First-principles data

With PET-OMat-S (machine-learned potential), we obtain for RhGa2Al6 (space group P-62m) a shear modulus (Hill average) of 30.58 GPa, a Young's modulus (Hill average) of 81.78 GPa, an elastic constant C11 of 145.3 GPa, an elastic constant C12 of 54.27 GPa, an elastic constant C13 of 68.94 GPa and an elastic constant C33 of 91.87 GPa. Calculations on Hf2FeSi (space group Pmmn) with MACE-MPA-0 (machine-learned potential) yield a bulk modulus of 136 GPa. Calculations on trigonal Sc2GeSe (space group P3m1) (cell parameters taken from Sc2GeTe) with LDA yield a calculated band gap of 0.0 eV. With PBE0-1/3, we obtain for rhombohedral K2ScTlCl6 (space group R3) (R3 ordered phase, 20% dissimilar pairs) a calculated band gap of 6.5 eV. Calculations on rhombohedral BaTiP2 (space group R-3m) with PET-OMat-S (machine-learned potential) yield a bulk modulus of 69 GPa. Calculations on tetragonal NbIrGe (space group P-42m) with PET-OMat-S (machine-learned potential) yield a lowest optical phonon at the zone centre (negative if imaginary) of 100.4 cm⁻¹. Calculations on monoclinic K2CP2 (space group C2/m) with optB88-vdW (remark: doubtful) yield a mean electron effective mass of 1.18 m_e. With MACE-MPA-0 (machine-learned potential), we obtain for tetragonal Ti4MnAu3 (space group P4/mmm) an elastic constant C44 of 47.25 GPa, a Poisson's ratio (Hill average) of 0.386, a longitudinal speed of sound in a polycrystal of 3.958 km/s, a transverse speed of sound in a polycrystal of 1.703 km/s and an elastic Debye temperature of 226.4 K. Calculations on tetragonal Y2CoNi4Si3 (space group P-4m2) (uniaxially strained by +1% along [100]) with PBEsol yield a volume of 14 Å³/atom. Calculations on rhombohedral N (space group R-3c) ([1-100]–[11-20] shear strain: +2.4%) with MGGAC yield a calculated smallest direct gap of 8.253 eV. Experimentally, N2 (Pa-3) has an optical gap of 8.5 eV (film, 6 K, VUV absorption). Calculations on Rh4Au2Ni5 (space group P-1) with PBEsol yield a volume of 13 Å³/atom. Calculations on Mg2ScN (space group R-3m) (on the lattice of Mg2InN) with LDA yield a shear modulus (Hill average) of 31.44 GPa, a Young's modulus (Hill average) of 82.84 GPa, an elastic constant C11 of 169.9 GPa, an elastic constant C12 of 43.82 GPa, an elastic constant C13 of 35.35 GPa and an elastic constant C33 of 122.1 GPa. With MACE-MPA-0 (machine-learned potential), we obtain for cubic Pd3Al (space group Pm-3m) a shear modulus (Hill average) of 55.72 GPa, a Young's modulus (Hill average) of 148.5 GPa, an elastic constant C11 of 189.3 GPa, an elastic constant C12 of 127.5 GPa, an elastic constant C44 of 82.60 GPa and a Poisson's ratio (Hill average) of 0.333. With PBEsol, we obtain for Mg2In4AlZnSn4 (space group I222) (-0.5% biaxial strain in the (010) plane) (remark: doubtful) a density of states within about 0.4 eV of the Fermi level of 0.370 states/eV per atom. Calculations on triclinic C8H6BrN3O2 (space group P-1) (P = 4 GPa) with r2SCAN+D3(BJ) (remark: doubtful: two programs disagree under rVV10) yield a lattice constant b of 9.204 Å and a shortest distance from N to its first shell of neighbours of 1.049 Å. Calculations on monoclinic AlBNP (space group C2/m) with MN15-L yield a hole mass (harmonic mean over directions) of 0.748 m_e. With PBEsol, we obtain for tetragonal Rb2VBr5 (space group I4mm) (-2.4% [001] uniaxial strain, lateral dimensions fixed) a net magnetic moment of 0.2 μB/atom. With r2SCAN, we obtain for tetragonal SnO2 (space group I-42d) an elastic constant C33 of 13.74 GPa, an elastic constant C44 of 4.50 GPa, a Poisson's ratio (Hill average) of 0.309, a longitudinal speed of sound in a polycrystal of 2.378 km/s, a transverse speed of sound in a polycrystal of 1.251 km/s and an elastic Debye temperature of 147.8 K. As measured, SnO2 (P42/mnm) has a Poisson's ratio of 0.29 (298 K). As measured, SnO2 (cassiterite, P42/mnm) has a longitudinal speed of sound of 6.95 km/s (mean value for mineral). As measured, SnO2 (rutile, P42/mnm) has a transverse speed of sound of 3.75 km/s (polycrystal) and a Debye temperature of 554.8 K (298 K, from elastic constants, Hill average of measured single-crystal constants). With HLE16, we obtain for triclinic SnC2N2O2 (space group P-1) a hole mass (harmonic mean over directions) of 1.374 m_e. With optPBE-vdW, we obtain for tetragonal Co3Al2 (space group P4/mmm) (remark: doubtful) a net magnetic moment of 0.4 μB/atom. With r2SCAN, we obtain for orthorhombic Ag3ZrSe4 (space group Amm2) a density of states within about 0.4 eV of the Fermi level of 0.364 states/eV per atom. With HSE06, we obtain for β-AgGaO2 ([001]–[010] shear strain: +1.8%) a calculated band gap of 1.9 eV. As measured, unstrained AgGaO2 (Pna21) has a band gap of 2.19 eV (powder). Calculations on tetragonal Cs2InI5 (space group P4/mmm) with r2SCAN+SOC yield a mean electron effective mass of 0.44 m_e. Calculations on rhombohedral Ag3CuBr8 (space group R-3m) (P = 2 GPa) with MACE-MPA-0 (machine-learned potential) yield a volume of 25 Å³/atom.